ordered Ge0.6Si0.4 [R-3m] | SCAN | calculated direct band gap 0.915 eV
barium copper silver oxide (Ba2Cu3AgO4) [C2/m], uniaxially strained by +2% along [010] | DFT (LDA) | calculated direct band gap 1.438 eV
ordered In0.5Ga0.5Se0.5Te0.5 [P3m1] | DD-r2SCANH+SOC | calculated direct band gap 1.004 eV
rock-salt lead selenide [Fm-3m], applied [001]–[110] shear of +3.6% | hybrid DFT (HSE06) | calculated direct band gap 0.761 eV | ΔE vs. the undeformed cell 2.260 meV/atom | shear stress 0.685 GPa; vs observed: unstrained PbSe (rocksalt, Fm-3m): smallest direct gap 0.29 eV (300 K)
NaAgMgSnS4 [I-4] | DD-r2SCANH+SOC | calculated direct band gap 2.995 eV
cadmium zinc tin oxide (CdZnSnO4) [Imma] | evGW0@PBEsol | calculated direct band gap 1.847 eV
CaO4Br2 [Ccce] | HSE06+D3 | calculated direct band gap 3.679 eV
CdGa2O4 [Fd-3m], on the lattice of ZnGa2O4 | PBEsol+SOC | calculated direct band gap 2.427 eV; vs observed: unstrained CdGa2O4 (Fd-3m): band gap 3.5 eV (powder, diffuse reflectance)
cesium indium oxide (CsInO2) [R-3m], lattice fixed to that of RbInO2 | M06-HF | calculated direct band gap 11.19 eV
CoBr3 [C2/m], on the lattice of IrBr3 | rVV10 | calculated direct band gap 0.739 eV
lithium aluminum iridium oxide (Li2AlIrO4) [P2/m], under biaxial strain of +1% in the (100) plane | DFT (r2SCAN) | calculated direct band gap 2.269 eV
zinc-blende beryllium sulfide [F-43m], under biaxial strain of +3% in the (001) plane | DD-r2SCANH | calculated direct band gap 7.203 eV
BaAl2O4 [P6322] | hybrid DFT (HSE06) | calculated direct band gap 5.760 eV; vs observed: BaAl2O4 (P63): band gap 5.8 eV (approximate)
BeZnS2 [R3m] | hybrid DFT (HSE06) | calculated direct band gap 4.503 eV
Al3AsSb2 [P3m1], at 2 GPa | DFT (LDA) | calculated direct band gap 0.476 eV
ordered AgAlS0.5Te0.5Se [C2] | hybrid DFT (HSE06) | calculated direct band gap 2.322 eV